According to HSE06@PBE, TlInP2S7 in C2 has a computed maximum gap around the Fermi energy of 2.786 eV and a computed highest occupied to lowest unoccupied eigenvalue gap of 2.786 eV.
At the PBE level, Co_Pt⁰ in delafossite PtCoO2 (pure-element reservoirs, 28-atom supercell) (remark: doubtful: it includes the strain energy of another functional's geometry) shows a formation energy E_f of 0.0 eV.
According to PET-OMAD-S (machine-learned potential), InGaAlAs3 in Imm2 has a lowest optical-branch frequency at the BZ center (negative for an imaginary mode) of 53.35 1/cm.
According to HSE06@PBE, the (010) surface of PbSnS2 in Amm2 (6.1 Å film) (remark: doubtful) has a computed Eg^dir of 1.838 eV.
At the PBE level, Cd4Te3Se in P-43m shows a frequency of the highest optical mode at Γ in the computed cell of 152.9 1/cm and a CdTe–CdSe mixing energy (F-43m endmembers as reference) of 9.633 meV/atom.
According to LDA, rhenium trioxide in R-3m has a computed electronic band gap of 0.0 eV. In the lab, ReO3 (Pm-3m) shows a band gap of 0 eV (a metal, no gap).
According to PBEsol, Pb substituting for Al (next to 4 As) in InAl2As2Sb in Imm2 (1 in 10) (remark: doubtful) has a total spin moment per cell of 0.179 Bohr magnetons and a largest local spin magnetic moment μ_spin of 0.015 Bohr magnetons.
According to r2SCAN, the (010) face of IrPdGe2 in Pmc2_1 (12.4-Å-thick slab) has an average nearest-neighbor distance of 2.461 Å, a geometric slab thickness excluding atomic radii of 11.25 Å and a minimum nearest-neighbour distance of 2.431 Å.
At the PBE level, the (010) face of PtNiGe2 in Pmc2_1 (17.9-Å-thick slab) shows a density of states N(E) averaged over approximately EF ± 0.2 eV of 0.445 states/eV per atom.
At the PBE level, ZrHf2TiO8 in Pm shows a mean atomic volume of 20 Å^3/atom.
At the PBE0 level, Hf2Sn2Te3SSe4 in P1 (remark: doubtful: it includes the strain energy of another functional's geometry) shows a HfSnS2Se2–HfSnTe2Se2 mixing energy (C2 endmembers as reference) of 3.360 meV/atom.
According to PBEsol, HfZrSn2Se8 in C2 has a ZrSnSe4–HfSnSe4 mixing energy (I-4 endmembers as reference) of 0.021 meV/atom.
According to WC, silver has a density of states N(E) averaged over approximately EF ± 0.4 eV of 0.272 states/eV per atom, a GH of 30.79 GPa, a Hill-averaged Young's modulus of 85.20 GPa, a single-crystal elastic constant C11 of 139.4 GPa, a single-crystal elastic constant C12 of 112.9 GPa and a single-crystal elastic constant C44 of 53.62 GPa. In experiments on it, the shear modulus is 27 GPa (isotropic), the Young's modulus is 75.8 GPa (fcc), the C11 is 124 GPa (A1, single crystal, 298 K, adiabatic), the C12 is 93.4 GPa (fcc, 298 K) and the C44 is 45.4 GPa (fcc, single crystal, 298 K, adiabatic).
According to LDA, BaCaZr2O6 in I-42m (remark: doubtful: it includes the strain energy of another functional's geometry) has a formation energy per atom of -3.7 eV atom⁻¹.
According to PBE+D3(BJ), hexagonal gallium telluride has a formation energy per atom of -0.3 eV atom⁻¹. In the lab, GaTe (C2/m) shows a formation enthalpy of -78.8 kJ/mol (298 K, calorimetry).
At the PBE+D3(BJ) level, P_Se (next to 3 W) in TaWSe4 in P-6m2 (substitution level 1/16) (remark: doubtful) shows a density of states N(E) averaged over approximately EF ± 0.4 eV of 0.469 states/eV per atom.
At the HSE06@PBE level, CaMgO4 in P21/c shows a computed electronic band gap of 5.8 eV.
According to HSE03, the (11-20) surface of wurtzite BeSe in P63mc (14.6 Å film) has an E_vac − E_VBM of 6.4 eV.
According to PET-OMat-S (machine-learned potential), In2GaAsSb2 in Imm2 has a mean atomic volume of 32 Å^3/atom.
According to r2SCAN, AgCuAu3Sn3 in Pm has a density of states N(E) averaged over approximately EF ± 0.4 eV of 0.375 states/eV per atom.
According to rev-vdW-DF2, a sheet of palladium selenite in P2_1/m (2-layer) has an EA of 4.3 eV.
According to PBEsol, the (010) face of In3AlGa2P3As3 in Cm (6.1-Å-thick slab) has a surface energy of 0.6 J/m^2.
According to MACE-MPA-0 (machine-learned potential), K2BiAsSnS6 in P3 has a vt (polycrystal) of 1.649 km/s and a Debye temperature (elastic) of 181.8 K.
At the PBEsol level, the (010) face of TiNbSi4 in Amm2 (3.6-Å-thick slab) shows a computed electronic band gap of 0.0 eV.
According to PW91, V_Zn⁰ (site 1 of 4) in MgCdZn4O6 in Cm (pure-element reservoirs, 36-atom supercell) (remark: doubtful: it includes the strain energy of another functional's geometry) has a formation energy E_f of 5.7 eV.
According to MACE-MPA-0 (machine-learned potential), the (100) face of rutile molybdenum dioxide in P4_2/mnm (6.9-Å-thick slab) has a surface energy of 1.1 J/m^2.
According to PBEsol, the (001) face of cobalt monoboride in Pnma (3.9-Å-thick slab) has a density of states N(E) averaged over approximately EF ± 0.2 eV of 1.159 states/eV per atom.
At the Stillinger-Weber (force field) level, Zn3CdTe2Se2 in Fmm2 shows a mean atomic volume of 27 Å^3/atom.
At the r2SCAN level, the (11-20) face of Si4C in R3m (7.0-Å-thick slab) shows a density of states N(E) averaged over approximately EF ± 0.2 eV of 0.138 states/eV per atom.
At the LDA level, the (11-20) face of InGa2SbAs2 in P3m1 (4.2-Å-thick slab) shows an EA of 3.9 eV.
According to rev-vdW-DF2, v_Mo⁰ (site 2 of 2) in Mo2VReS8 in Pmm2 (periodic cell with 24 atoms) (remark: doubtful) has a density of states N(E) averaged over approximately EF ± 0.4 eV of 0.440 states/eV per atom.
At the PBE level, the (010) face of cryolite-type Na3ScCl6 (10.8-Å-thick slab) shows an EA of 3.7 eV.